When unstrained ZrO2 (P42/nmc) is measured, the volume is 11.16 Å³/atom (diffraction).
Q: What does MACE-MPA-0 (machine-learned potential) give for ZrO2 [P42/nmc] (-2.4% uniaxial strain along [001])?
A: The average volume per atom is 12 A^3/atom.

Q: What does PBE give for cubic ordered Mg0.5Cd0.5Ga2O4 [F-43m] ((001) biaxial strain, ε = +1%)?
A: The static dielectric constant ε_0 is 12.